DFT results

Q: What does PET-MAD-S 1.6+D3(BJ) (machine-learned potential) give for monoclinic Sc₅AlN₆ (C2/m, No. 12)?
A: The bulk modulus is 213 GPa.

Q: What does DFT-r2SCAN give for hexagonal Lu₈Te (P-62m, No. 189)?
A: The lattice constant a is 8.949 Å and the lattice constant c is 3.692 Å.
Measurements on it find a = 9, c = 3.687 Å (diffraction).

Task: estimate the DFT-PBE result for monoclinic TaNbC₂ (1 0 0) (C2/m, No. 12) (15.7 Å thick film) (remark: doubtful: it includes the strain energy of another functional's geometry).
Answer: surface energy 3.25 J/m²

Q: What does DFT-PBEsol give for a neutral N vacancy defect (Vac_N) in tetragonal Ti₃CN₂ (I4/mmm, No. 139) (30 atoms per supercell, pure elements as reference)?
A: The formation energy is 2.82 eV.

Task: estimate the DFT-r2SCAN result for a neutral Sc vacancy defect (Vac_Sc) in cubic Sc₄Co₇Ge₆ (Im-3m, No. 229) (periodic cell with 34 atoms).
Answer: density of states within about 0.4 eV of the Fermi level 0.650 states/eV per atom

Task: estimate the MACE-MPA-0 (machine-learned potential) result for the (11-20) surface of ZnSiN2 (P3m1) (4.6 Å film).
Answer: surface energy 1.25 J/m²

Q: What does DFT-PBEsol give for rhombohedral Ca₂N (11-20) (R-3m, No. 166) (8.9 Å thick film)?
A: The mean distance to the nearest neighbour is 2.260 Å, the distance between the film's outermost nuclei is 7.043 Å and the shortest distance between two atoms is 2.180 Å.

Q: What does DFT-PBEsol give for orthorhombic WTiS₄ (Imma, No. 74)?
A: The volume is 17.6 Å³ per atom.

Task: estimate the PET-OMat-S (machine-learned potential) result for orthorhombic Si₃C (Imm2, No. 44).
Answer: transverse speed of sound in a polycrystal 5.395 km/s and elastic Debye temperature 722.4 K

Q: What does DFT-PBEsol give for the (110) surface of CdO (F-43m) (3.6 Å film)?
A: The surface energy is 0.73 J/m².
Experiment gives CdO (Fm-3m) a mean surface energy of 0.5 J/m² (rough surface enthalpy from heat of dissolution of powder, heat of solution calorimetry).

Q: What does DFT-PBEsol give for a Hg-for-Cd substitution (Hg_Cd) in NaTl-type LiCd (Fd-3m, No. 227) (dopant: Hg, 6.25%)?
A: The lattice constant a is 6.591 Å, the mean distance from the doped site to its 8 nearest neighbours is 2.848 Å and the change in volume per atom is -0.291 %.

Task: estimate the HSE06@PBE result for tetragonal BaSrO₂ (1 1 0) (P4/mmm, No. 123) (5.4 Å thick film).
Answer: ionization potential 4.09 eV